First-principles data

crystal  space group  system  theory  remark  result  observed
monoclinic O7 Sr1 Ti3  P21/m  +2% uniaxial strain along [100]  hybrid DFT (HSE06)  -  computed E_g 4.02 eV  -
monoclinic La7 O12 Y1  Pm  -  DFT (PBEsol)  -  median photon energy hν for optical transitions 7.969 eV  -
rhombohedral In2 S5 Zn2  R3m  -1.5% biaxial strain in the (11-20) plane  HSE06+D3  -  unit-cell edge length c 44.69 Å; ρ_calc 4.474 g/cc; average nearest-neighbor distance ⟨d_NN⟩ 2.370 Å; shortest bond length from S to its first coordination sphere 2.229 Å; distance from S to its farthest first-shell neighbor 2.575 Å; perpendicular strain ε_⊥ along the (11-20) normal 1.361 %  unstrained In2 S5 Zn2 (hexagonal, polytype III_a, R3m): c = 46.27 Å
trigonal Cd1 Mg1 O6 Zn4  P3  +1.5% biaxial strain in the (0001) plane  DFT (PBEsol)  -  atomic volume 12.6 A^3/atom  -
hexagonal Co1 Fe9 Mn2  P-6m2  -3% uniaxial strain along [0001]  DFT (PBEsol)  doubtful  strain averaged over the two transverse directions 0.699 %  -
rhombohedral La1 Nb1 P2  R-3m  -  DFT (PBEsol)  -  electronic DOS in a window of about ±0.2 eV centered on the Fermi energy 0.385 states/eV per atom; avg. Fermi velocity v_F 3.985 10⁵ m/s; G_VRH 66.99 GPa; Young's modulus E in the Hill approximation 170.0 GPa; C11 200.3 GPa; C12 63.29 GPa  -
Cd4Mg3ZnS2Te6  Cm  +4.5% shear strain between [010] and [100]  DFT (PBEsol)  -  hole conductivity effective mass (directional harmonic mean) 0.295 m0; strain energy 2.293 meV per atom; shearing stress 0.538 GPa  -
orthorhombic As1 B1 Ti2  Cmcm  -  hybrid DFT (HSE06)  -  computed E_g 0.00 eV  -
orthorhombic Co5 Mo2 Rh1  Amm2  +1% biaxial strain in the (010) plane  HSE03  -  magnetic moment per atom 0.83 Bohr magnetons per atom  -
trigonal In4 N1 P2 Sb1  P3m1  -  mBEEF  -  E_f 0.00 eV atom⁻¹  -
SiTe  Cmc21  started as P21  hybrid DFT (HSE06)  -  computed direct gap E_g,dir 1.122 eV  -
CrMn2Ir3  Amm2  on the lattice of CrIr3Ru2  DFT (PBEsol)  doubtful  electronic DOS in a window of about ±0.2 eV centered on the Fermi energy 1.004 states/eV per atom; spin polarisation of the electronic states near the Fermi level 5.96 %; largest atomic spin magnetic moment 1.610 Bohr magnetons  -
tetragonal Cd1 Cs2 O4 Ti1  I-4  -  DFT (PBEsol)  -  atomic volume 19.8 A^3/atom  -
cubic tantalum monophosphide  Fm-3m  -  DFT (r2SCAN)  -  atomic volume 16.0 A^3/atom  -
cubic In7 Pt3  Im-3m  -  DFT (PBEsol)  -  atomic volume 21.0 A^3/atom  volume = 20.95 Å³/atom (293 K, diffraction)
orthorhombic C2 N2 S2 Se1  Pnma  at 1.5 GPa  DD-RSH-CAM  -  computed E_g 4.01 eV  -
trigonal thulium oxide selenide  P-3m1  -  DFT (r2SCAN)  -  magnetic moment per atom 0.79 Bohr magnetons per atom  -
La4WAs2Te  P2/m  -  PET-MAD-S 1.6 (machine-learned potential)  without LO-TO splitting  highest-frequency Γ mode without LO–TO splitting 159 1/cm  -
hexagonal Al1 Pt2 Y1  P63/mmc  -  hybrid DFT (HSE06)  -  C33 189.2 GPa; C44 55.90 GPa; Poisson's ratio (Hill) 0.350; longitudinal sound speed in the polycrystalline material 4.164 km s⁻¹; polycrystalline shear wave velocity 2.001 km s⁻¹; θ_D from the mean sound velocity 253.0 K  -
CdIn2SiO6  R3  +4.5% uniaxial strain along [0001]  DFT (PBEsol)  -  electron band mass 0.18 m0  -
rhombohedral Eu4 In3 Mg1  R-3m  -  hybrid DFT (HSE06)  -  magnetic moment per atom 3.56 Bohr magnetons per atom  -
trigonal O1 Ti6  P-31c  -1% biaxial strain in the (0001) plane  DFT (PBEsol)  -  computed E_g 0.00 eV  -
ZrSiS  P4/nmm  -3% biaxial strain in the (110) plane, other dimensions held  DFT (r2SCAN)  without LO-TO splitting  highest-frequency Γ mode without LO–TO splitting 416 1/cm  unstrained ZrSiS (tetragonal PbFCl-type, P4/nmm): highest zone-centre phonon = 347 cm⁻¹ (single crystal, 300 K, Raman spectroscopy)
monoclinic tetradecafluoropentacene  P21/c  -2% biaxial strain in the (010) plane  HSE06+D3  -  lattice constant a 15.10 Å; lattice constant b 4.674 Å; unit-cell edge length c 11.36 Å; ρ_calc 2.196 g/cc; average nearest-neighbor distance ⟨d_NN⟩ 1.345 Å; shortest bond length from F to its first coordination sphere 1.325 Å  C22F14 (P21/c): a = 15.51, b = 4.49, c = 11.449 Å (single crystal, single-crystal diffraction, on the paper's own axes)